compound, space group, case, theory, volume per atom [Å³/atom], observed
Ca2FeO3Cl, P4/nmm, +2% biaxial strain in the (001) plane, r2SCAN, 14.7, unstrained Ca2FeO3Cl (P4/nmm): volume 14.44 Å³/atom (diffraction)